We ran PET-OMat-S (machine-learned potential) on hexagonal Ta2NbN3 [P-6] and found that its volume is 12 Å³ per atom.

When trigonal Ni2Au2In3Sn3 [P3m1] is calculated with DFT (PBEsol), the volume is 20 Å³ per atom.

When honeycomb sodium iridate (+1.2% uniaxial strain along [010]) is calculated with DFT (PBEsol), the volume is 11 Å³ per atom.

When tetragonal Ga4N2PAs [I-42m] is calculated with PET-OMAD-S (machine-learned potential), the volume is 16 Å³ per atom.

When cubic Zr4Co7Ge6 [Im-3m] (+3% uniaxial strain along [001]) is calculated with MACE-MPA-0 (machine-learned potential), the volume is 15 Å³ per atom.

When Cu [Fm-3m] is calculated with DFT (LDA), the volume is 11 Å³ per atom. In experiments on it, the volume is 11.81 Å³/atom (diffraction).

We ran DFT (PBEsol) on orthorhombic Co3Cu3Sn2 [Pmm2] and found that its volume is 13 Å³ per atom.

When tetragonal TiV4Si3 [I4/mcm] is calculated with DFT (PBE), the volume is 13 Å³ per atom.